First-principles data

ZrSe2 [P-3m1]
functional: DFT (LDA)
volume per atom: 23 Å^3/atom

c-BP, uniaxial strain ε = -4.5% along [111]
functional: DFT-PBEsol
volume per atom: 11 Å^3/atom
measured: unstrained BP (F-43m): volume 11.77 Å³/atom (diffraction)